First-principles data

Compound, Symmetry, System, observed, Theory, Atomic volume [Å³/atom]
TiW2N3, P-6m2, -, -, PBE, 10.2
IrAl2, "P4/mmm, tetragonal", -, -, PBEsol, 16.8
BaSn, "Cmcm, orthorhombic", -, volume 38.53 Å³/atom (diffraction), r2SCAN, 40.0
WC-type NbN, -, -, volume 10.44 Å³/atom (diffraction), LDA, 10.5
AgCuAl, "P3m1, trigonal", -, -, EAM (force field), 15.4
L10 AuCu, -, pressurized to 6 GPa, AuCu (P4/mmm) at ambient pressure: volume 14.39 Å³/atom (diffraction), PBEsol, 13.8
ordered Hf0.25Zr0.75N, "P4/mmm, tetragonal", -, -, PET-OMat-S (machine-learned potential), 12.0
ordered Ge0.5Si0.5C, "P-6m2, hexagonal", -3% uniaxial deformation along [1-100], -, PET-OMat-S+D3(BJ) (machine-learned potential), 13.7
NaZnAs, "P4/nmm, tetragonal", -, -, PBEsol, 20.0
W, Im-3m, -, volume 15.85 Å³/atom (diffraction), PBE, 16.1
half-Heusler LiZnAs, F-43m, -, -, PET-MAD-S 1.6+D3(BJ) (machine-learned potential), 16.7
NiAs-type IrSn, -, +0.8% (0001) biaxial strain, unstrained IrSn (P63/mmc): volume 19.05 Å³/atom (diffraction), PET-OMat-S (machine-learned potential), 20.1
CdZn2S3, "P3m1, trigonal", -, -, PET-OMAD-S (machine-learned potential), 21.0
wurtzite ZnS, P63mc, -, volume 19.81 Å³/atom (diffraction), CHGNet 0.3.0 (machine-learned potential), 20.3
BeZnSe2, "R3m, rhombohedral", -, -, PBEsol, 19.6
AuCu3-type ScIn3, "Pm-3m, cubic", -, volume 22.18 Å³/atom (diffraction), PBE, 23.4